Computed values

According to optPBE-vdW, Pb<sub>3</sub>Cd<sub>2</sub>Se<sub>5</sub> in #166 (+2% uniaxial strain along [11-20]) has a computed energy band gap of 0.33 eV.
According to HSE06@PBE, Al<sub>6</sub>Sb<sub>5</sub>As in #8 has a computed energy band gap of 1.67 eV.
At the DFT-PBEsol level, Lu<sub>2</sub>Co<sub>3</sub>NiSi<sub>4</sub> in #24 shows a computed energy band gap of 0.00 eV.
At the DFT-HSE06 level, Fe2Co5Ni5 in C2/m (-1% biaxial strain in the (010) plane) shows a computed energy band gap of 0.00 eV.
At the DFT-PBEsol level, BaPd2As2 in P4/mmm (at 3 GPa) shows a computed energy band gap of 0.00 eV. Measurements on BaPd2As2 (P4/mmm) at ambient pressure find a band gap of 0 eV (a metal, no gap).
According to TASK, Mg2Cd5S5Se2 in Cm has a computed energy band gap of 2.81 eV.
At the rVV10 level, C8H8Br4 in P21/c (+2.25% biaxial strain in the (001) plane) shows a computed energy band gap of 2.93 eV.
At the DFT-r2SCAN level, Cu<sub>2</sub>Co<sub>3</sub>PtAl<sub>2</sub> in #47 (on the lattice of Ir2Co3PtAl2) shows a computed energy band gap of 0.00 eV.
According to DFT (LDA), Al<sub>3</sub>N<sub>2</sub>As in #119 (+0.75% biaxial strain in the (001) plane) has a computed energy band gap of 0.00 eV.
At the DFT-HSE06 level, Cd<sub>3</sub>Zn<sub>3</sub>S<sub>2</sub>Se<sub>4</sub> in #6 (+1.6% biaxial strain in the (001) plane, other dimensions held) shows a computed energy band gap of 1.72 eV.
At the LAK level, HfNb<sub>2</sub>P in #63 (at 20 GPa) shows a computed energy band gap of 0.00 eV.
According to TASK, Ne in Im-3m has a computed energy band gap of 17.53 eV. When Ne (solid) is measured, the band gap is 21.7 eV (direct).
At the DFT-HSE06 level, Ti<sub>4</sub>Ga<sub>2</sub>Sn<sub>5</sub>Ge in #8 shows a computed energy band gap of 0.00 eV.
At the DFT-HSE06 level, B2 PdAl (+1.6% biaxial strain in the (001) plane, other dimensions held) shows a computed energy band gap of 0.00 eV.
According to DFT-HSE06, chromium ditelluride in #12 (spins 120° spiral) has a computed energy band gap of 0.00 eV.
At the HISS level, VCr<sub>7</sub> in #139 (at 4 GPa) shows a computed energy band gap of 0.00 eV.
At the DFT (LDA) level, C<sub>12</sub>H<sub>12</sub>O<sub>4</sub> in #12 (at 3 GPa) shows a computed energy band gap of 3.93 eV.
At the DFT-r2SCAN level, CdZrO3 in R-3c shows a computed energy band gap of 3.03 eV.
According to WC, HfTi<sub>3</sub>O<sub>8</sub> in #21 has a computed energy band gap of 2.22 eV.
At the DFT-HSE06 level, Zr<sub>4</sub>AsSe<sub>5</sub> in #12 (+2.4% biaxial strain in the (001) plane) shows a computed energy band gap of 0.00 eV.
At the WC level, Fe<sub>6</sub>PtPd in #225 (+1.5% uniaxial strain along [001], other dimensions held) shows a computed energy band gap of 0.00 eV.
At the HSEsol level, C<sub>7</sub>H<sub>3</sub>F<sub>2</sub>N in #11 shows a computed energy band gap of 4.33 eV.
According to non-SCC DFTB+LJ (tight binding), C<sub>8</sub>H<sub>10</sub>N<sub>2</sub> in #14 (at 6 GPa) has a computed energy band gap of 7.81 eV.
At the r2SCANh level, Ti<sub>3</sub>SnO<sub>8</sub> in #3 shows a computed energy band gap of 3.72 eV.